Relaxed structures from a DFT study of Sn on P's site in AlP (F-43m)

They can include metastable forms, forms that only their symmetry keeps from distorting, and reference structures, such as a clean host or a free molecule. Many lattices were held, and may come from another functional.

A supercell with the defect (32 Al, 31 P and 1 Sn atoms, charge +1, net moment 2 μB), relaxed in r2SCAN:
64
Lattice="0 10.945 0 -10.945 0 0 0 0 10.945" pbc="T T T"
Al -10.94 5.484 0.001
Al -8.216 8.2 0.001
P -1.421 4.15 1.345
P -6.79 9.533 1.345
Sn -9.578 1.369 1.367
P -4.106 1.37 1.367
P -6.79 4.151 1.39
P -9.578 6.842 1.367
P -4.106 6.842 1.368
P -1.422 9.533 1.39
Al -5.446 2.743 2.741
Al -8.216 5.484 2.734
Al -2.756 5.501 2.749
Al -10.94 8.2 2.734
Al -5.455 8.183 2.749
Al -2.765 10.941 2.741
Al -0.202 2.878 2.876
Al -8.009 10.806 2.877
P -1.421 1.347 4.149
P -6.79 1.392 4.149
P -9.577 4.12 4.118
P -4.099 4.115 4.113
P -6.846 6.838 4.107
P -1.365 6.846 4.107
P -9.579 9.564 4.118
P -4.112 9.569 4.113
Al -10.94 0.003 5.482
Al -8.216 2.736 5.483
Al -2.756 2.751 5.499
Al -5.475 5.478 5.475
Al -0.008 5.487 5.485
Al -8.203 8.197 5.485
Al -2.736 8.207 5.475
Al -5.455 10.933 5.499
P -9.578 1.37 6.84
P -4.106 1.369 6.84
P -6.846 4.109 6.836
P -1.365 4.109 6.844
P -9.578 6.842 6.84
P -4.106 6.842 6.84
P -6.846 9.575 6.844
P -1.365 9.575 6.836
Al -8.216 0.003 8.198
Al -10.94 2.736 8.198
Al -5.455 2.751 8.181
Al -8.203 5.487 8.195
Al -2.736 5.478 8.204
Al -5.475 8.207 8.204
Al -0.008 8.197 8.195
Al -2.756 10.933 8.181
P -6.79 1.347 9.531
P -1.421 1.392 9.531
P -9.579 4.12 9.562
P -4.111 4.115 9.567
P -6.846 6.846 9.573
P -1.365 6.838 9.573
P -9.577 9.564 9.562
P -4.1 9.569 9.567
Al -8.009 2.878 10.804
Al -0.202 10.806 10.804
Al -2.765 2.743 10.939
Al -5.455 5.501 10.931
Al -2.757 8.183 10.931
Al -5.446 10.941 10.939

A supercell with the defect (108 Al, 107 P and 1 Sn atoms, charge +1, net moment 2 μB), relaxed in r2SCAN:
216
Lattice="0 16.4175 0 -16.4175 0 0 0 0 16.4175" pbc="T T T"
Al -2.761 2.732 0.005
Al -13.686 13.657 0.005
Sn -14.993 1.425 1.311
P -9.567 1.372 1.365
P -4.117 1.365 1.371
P -6.84 4.107 1.367
P -1.386 4.123 1.352
P -12.244 4.174 1.357
P -15.046 6.85 1.365
P -4.112 6.848 1.363
P -9.548 6.869 1.37
P -12.31 9.577 1.367
P -6.838 9.579 1.37
P -1.371 9.574 1.369
P -15.052 12.3 1.371
P -9.57 12.305 1.363
P -4.128 12.289 1.379
P -12.295 15.032 1.352
P -6.843 15.047 1.369
P -1.436 14.982 1.403
Al -8.206 0 2.737
Al -10.929 2.747 2.716
Al -5.482 2.739 2.74
Al -13.671 5.488 2.716
Al -8.206 5.477 2.735
Al -2.758 5.492 2.744
Al -10.941 8.211 2.735
Al -5.478 8.21 2.74
Al 0 8.212 2.737
Al -13.678 10.935 2.74
Al -8.208 10.939 2.74
Al -2.744 10.932 2.741
Al -0.009 13.64 2.746
Al -10.925 13.66 2.744
Al -5.485 13.673 2.741
Al -2.778 16.408 2.746
Al -0.193 2.853 2.929
Al -13.563 16.225 2.929
P -12.295 1.385 4.122
P -6.843 1.367 4.107
P -15.033 4.122 4.121
P -9.576 4.105 4.103
P -4.108 4.103 4.107
P -12.313 6.841 4.103
P -6.841 6.84 4.106
P -1.368 6.841 4.104
P -15.051 9.574 4.107
P -9.578 9.576 4.106
P -4.109 9.57 4.11
P -12.314 12.31 4.107
P -6.847 12.308 4.11
P -1.381 12.296 4.117
P -9.577 15.05 4.104
P -4.122 15.037 4.117
P -1.436 1.333 4.172
P -15.084 14.983 4.171
Al -13.686 2.732 5.497
Al -8.207 2.74 5.473
Al -2.782 2.74 5.518
Al -10.944 5.474 5.47
Al -5.476 5.476 5.475
Al -0.007 5.492 5.494
Al -13.678 8.211 5.473
Al -8.209 8.209 5.473
Al -2.741 8.207 5.477
Al -10.941 10.941 5.475
Al -5.476 10.941 5.477
Al -0.004 10.932 5.481
Al -13.677 13.636 5.518
Al -8.211 13.676 5.477
Al -2.745 13.673 5.481
Al -10.925 16.41 5.494
Al -5.485 16.413 5.481
Al -0.01 16.408 5.514
P -9.57 1.374 6.848
P -12.312 4.106 6.842
P -6.84 4.106 6.84
P -1.371 4.103 6.844
P -15.044 6.848 6.848
P -9.577 6.841 6.837
P -4.106 6.838 6.842
P -12.312 9.577 6.84
P -6.843 9.575 6.842
P -1.374 9.57 6.846
P -9.579 12.312 6.842
P -4.11 12.307 6.846
P -12.314 15.047 6.844
P -6.847 15.044 6.846
P -15.052 1.365 6.853
P -4.129 1.357 6.865
P -15.06 12.289 6.864
P -1.381 15.037 6.858
Al -10.942 2.74 8.212
Al -5.481 2.741 8.218
Al -0.004 2.739 8.218
Al -13.678 5.475 8.212
Al -8.206 5.478 8.204
Al -2.739 5.476 8.213
Al -10.94 8.212 8.204
Al -5.473 8.21 8.209
Al -0.004 8.21 8.214
Al -13.677 10.936 8.218
Al -8.208 10.945 8.209
Al -2.74 10.941 8.212
Al -10.941 13.678 8.212
Al -5.476 13.677 8.212
Al -0.004 13.673 8.222
Al -13.678 16.414 8.218
Al -8.208 16.413 8.214
Al -2.745 16.413 8.222
P -12.31 1.369 9.577
P -6.838 1.366 9.575
P -1.371 1.367 9.579
P -15.049 4.107 9.577
P -9.57 4.109 9.57
P -4.104 4.106 9.577
P -12.309 6.847 9.57
P -6.839 6.842 9.575
P -1.37 6.84 9.578
P -15.051 9.579 9.575
P -9.576 9.579 9.575
P -4.106 9.575 9.579
P -12.312 12.314 9.577
P -6.843 12.312 9.579
P -1.374 12.308 9.583
P -15.051 15.047 9.579
P -9.578 15.047 9.578
P -4.109 15.044 9.583
Al -10.941 0.001 10.942
Al 0 0 10.942
Al -13.672 2.745 10.94
Al -8.194 2.743 10.931
Al -2.736 2.74 10.943
Al -10.934 5.484 10.932
Al -5.468 5.478 10.942
Al 0.001 5.477 10.942
Al -13.674 8.223 10.931
Al -8.204 8.214 10.94
Al -2.737 8.209 10.945
Al -10.94 10.949 10.942
Al -5.473 10.945 10.944
Al -0.004 10.939 10.944
Al -13.678 13.681 10.943
Al -8.209 13.681 10.945
Al -2.741 13.676 10.947
Al -5.478 16.413 10.944
P -15.046 1.372 12.304
P -9.548 1.366 12.285
P -4.112 1.373 12.306
P -12.3 4.117 12.297
P -6.834 4.109 12.307
P -1.367 4.105 12.313
P -9.57 6.847 12.307
P -4.101 6.841 12.313
P -15.052 6.869 12.285
P -12.309 9.583 12.307
P -6.839 9.579 12.312
P -1.37 9.576 12.314
P -15.044 12.305 12.306
P -9.577 12.317 12.313
P -4.106 12.312 12.315
P -6.841 15.047 12.314
P -1.368 15.05 12.313
P -12.313 15.05 12.313
Al -10.893 2.754 13.63
Al -13.664 5.524 13.63
Al -13.671 0.02 13.666
Al -8.206 0.001 13.677
Al -16.397 2.746 13.666
Al -5.476 2.74 13.678
Al -8.196 5.484 13.67
Al -2.734 5.474 13.68
Al -10.934 8.222 13.67
Al -5.468 8.212 13.676
Al 0.001 8.211 13.677
Al -13.678 10.941 13.679
Al -8.206 10.949 13.676
Al -2.739 10.941 13.678
Al -10.944 13.683 13.68
Al -5.476 13.678 13.678
Al -0.007 13.66 13.662
Al -2.758 16.41 13.661
P -12.243 1.379 14.98
P -6.84 1.369 15.047
P -1.386 1.384 15.031
P -9.561 4.117 15.037
P -4.106 4.106 15.048
P -15.038 4.173 14.981
P -6.834 6.847 15.045
P -1.367 6.841 15.049
P -12.3 6.857 15.037
P -15.049 9.577 15.047
P -9.57 9.583 15.045
P -4.104 9.577 15.048
P -12.312 12.312 15.048
P -6.84 12.313 15.048
P -15.033 15.032 15.031
P -9.576 15.05 15.049
P -1.371 12.31 15.05
P -4.108 15.047 15.05
Al -13.507 2.909 16.245
Al -0.193 16.225 16.301
Al -10.929 0.02 16.407
Al -8.203 2.745 16.409
Al -16.397 5.488 16.407
Al -10.893 5.524 16.4
Al -5.476 5.475 16.414
Al -13.672 8.214 16.409
Al -8.194 8.223 16.411
Al -2.736 8.21 16.414
Al -10.942 10.941 16.414
Al -5.481 10.936 16.413
Al -0.004 10.935 16.414
Al -2.782 13.636 16.413
Al -8.207 13.681 16.414
Al -5.482 16.413 16.414

A supercell with the defect (32 Al, 31 P and 1 Sn atoms, charge +1, net moment 2 μB), relaxed in HSE06 with r2SCAN's correction to the forces for the k-mesh:
64
Lattice="0 10.9393 0 -10.9393 0 0 0 0 10.9393" pbc="T T T"
Al -5.469 5.488 0
Al -0.012 5.508 0.006
Al -8.203 8.214 0.016
Al -5.436 10.908 0.021
P -1.464 4.192 1.321
P -4.099 1.367 1.368
P -6.822 4.107 1.42
P -9.571 6.846 1.368
P -4.104 6.831 1.366
P -6.743 9.486 1.368
P -1.382 9.563 1.372
Sn -9.653 1.201 1.532
Al -8.22 5.495 2.748
Al -2.762 5.514 2.748
Al -10.911 8.221 2.738
Al -2.747 10.938 2.736
Al -5.436 2.714 2.766
Al -0.217 2.955 2.807
Al -5.427 8.163 2.756
Al -7.942 10.828 2.848
P -1.381 1.362 4.111
P -9.574 4.114 4.108
P -4.093 4.112 4.111
P -6.829 6.822 4.116
P -1.354 6.852 4.095
P -9.529 9.552 4.122
P -4.088 9.559 4.115
P -6.742 1.368 4.189
Al -8.202 2.719 5.461
Al -2.745 2.742 5.484
Al -5.468 5.46 5.484
Al -0.004 5.489 5.473
Al -8.189 8.181 5.493
Al -2.721 8.199 5.475
Al -10.911 10.935 5.454
Al -5.427 10.918 5.512
P -9.571 1.367 6.829
P -4.104 1.369 6.843
P -6.855 4.093 6.84
P -1.37 4.115 6.829
P -9.573 6.826 6.848
P -4.102 6.836 6.838
P -1.354 9.579 6.822
P -6.829 9.558 6.853
Al -5.469 2.735 8.186
Al -0.012 2.729 8.166
Al -8.203 5.475 8.199
Al -2.743 5.473 8.201
Al -5.469 8.19 8.214
Al -0.005 8.2 8.185
Al -8.22 10.926 8.179
Al -2.763 10.925 8.16
P -1.465 1.414 9.481
P -6.822 1.315 9.567
P -9.611 4.105 9.569
P -4.135 4.113 9.562
P -6.856 6.835 9.582
P -1.37 6.844 9.559
P -9.575 9.566 9.561
P -4.093 9.563 9.562
Al -7.993 2.93 10.744
Al -0.217 10.869 10.719
Al -2.778 2.749 10.925
Al -2.746 8.189 10.932

A supercell with the defect (32 Al, 31 P and 1 Sn atoms, charge +1, net moment 2 μB), relaxed in PBEsol with r2SCAN's correction to the forces for the k-mesh:
64
Lattice="0 10.9427 0 -10.9427 0 0 0 0 10.9427" pbc="T T T"
Al -8.21 8.198 0.003
Al -5.451 10.938 0.001
P -1.421 4.153 1.34
Sn -9.568 1.357 1.378
P -4.105 1.367 1.369
P -6.796 4.141 1.391
P -9.575 6.839 1.368
P -4.103 6.839 1.366
P -6.789 9.527 1.353
P -1.409 9.538 1.388
Al -2.756 -0.001 2.736
Al -5.451 2.735 2.74
Al -8.211 5.484 2.733
Al -10.934 8.199 2.734
Al -2.755 5.498 2.751
Al -5.449 8.181 2.753
Al -0.184 2.886 2.868
Al -8.033 10.801 2.878
P -1.409 1.347 4.141
P -9.567 4.124 4.123
P -4.1 4.108 4.11
P -6.84 6.833 4.109
P -1.364 6.844 4.105
P -9.578 9.545 4.134
P -4.103 9.567 4.111
P -6.789 1.384 4.152
Al -10.934 0.001 5.48
Al -8.209 2.733 5.481
Al -2.751 2.747 5.492
Al -5.471 5.471 5.476
Al -0.008 5.488 5.484
Al -8.196 8.188 5.49
Al -2.732 8.204 5.475
Al -5.449 10.925 5.498
P -9.575 1.368 6.839
P -4.103 1.37 6.84
P -6.843 4.104 6.838
P -1.367 4.108 6.839
P -9.574 6.836 6.842
P -4.104 6.839 6.839
P -6.84 9.569 6.846
P -1.364 9.574 6.835
Al -8.211 0.002 8.194
Al -10.938 2.738 8.191
Al -5.456 2.746 8.185
Al -8.199 5.485 8.193
Al -2.736 5.475 8.204
Al -5.471 8.202 8.207
Al -0.008 8.194 8.191
Al -2.756 10.927 8.181
P -6.796 1.344 9.536
P -1.422 1.396 9.525
P -9.586 4.127 9.551
P -4.112 4.112 9.567
P -6.843 6.84 9.574
P -1.367 6.839 9.571
P -9.567 9.555 9.554
P -4.101 9.568 9.571
Al -8.033 2.88 10.798
Al -0.185 10.811 10.791
Al -2.764 2.741 10.938
Al -10.938 5.487 10.941
Al -5.456 5.493 10.932
Al -2.751 8.187 10.932
